Computed values

When RbGeICl2 (Cm) is calculated with r2SCAN+rVV10, the bulk modulus is 12 GPa.
We ran r²SCAN on GaHf$_3$N$_2$ (#194) and found that its bulk modulus is 197 GPa.
We ran r2SCAN+rVV10 on Ca3SbBO3 (P63/mmc) and found that its bulk modulus is 69 GPa.
We ran GGA-PBEsol on TaB (Cmcm) and found that its bulk modulus is 303 GPa. Measurements on TaB (Cmcm) find a bulk modulus of 302 GPa (compression measurement).
When Ca$_3$Al$_3$N$_5$ (#2) is calculated with r²SCAN, the bulk modulus is 123 GPa.
When HfRhZn (#62) is calculated with r²SCAN, the bulk modulus is 161 GPa.
We ran r²SCAN on layered perovskite K$_2$SrTa$_2$O$_7$ and found that its bulk modulus is 111 GPa.
We ran r²SCAN on Ho$_4$NiRh$_3$ (#47) and found that its bulk modulus is 115 GPa.
We ran r2SCAN+rVV10 on BaSiO$_3$ (barium metasilicate) (#62) and found that its bulk modulus is 59 GPa.
When LaNiAl$_6$ (#123) is calculated with r²SCAN, the bulk modulus is 91 GPa.
When Mg$_2$Al$_2$SiO$_5$(OH)$_4$ (#4) is calculated with r2SCAN+rVV10, the bulk modulus is 85 GPa.
We ran r2SCAN+U on BaVOF$_4$ (#43) and found that its bulk modulus is 53 GPa.
When Na$_2$AlBO$_4$ (#82) is calculated with r²SCAN, the bulk modulus is 112 GPa.
When Zr2V2C3 (C2/m) is calculated with r²SCAN, the bulk modulus is 207 GPa.
When Mn$_3$Pt$_7$ (#12) is calculated with r²SCAN, the bulk modulus is 211 GPa.
When Sm$_2$FeGe$_4$ (#38) is calculated with r²SCAN, the bulk modulus is 82 GPa.
When (NH$_4$)$_4$(CO$_3$)(HCO$_3$)$_2$·H$_2$O (#42) is calculated with r2SCAN+rVV10, the bulk modulus is 34 GPa.
We ran r²SCAN on TaRuBe$_4$ (#216) and found that its bulk modulus is 206 GPa.
We ran r²SCAN on Mn$_6$Si$_2$B (#189) and found that its bulk modulus is 133 GPa.
When Cu2As2O7 (C2/c) is calculated with r²SCAN, the bulk modulus is 77 GPa.
When Lu6Mn23 (Fm-3m) is calculated with r²SCAN, the bulk modulus is 72 GPa.
When Cs2TiS3 (Cmcm) is calculated with r²SCAN, the bulk modulus is 27 GPa.
When Mg$_3$ZnS$_4$ (#215) is calculated with r²SCAN, the bulk modulus is 64 GPa.
When Li2ZnSnTe4 (I-42m) is calculated with r2SCAN+rVV10, the bulk modulus is 31 GPa.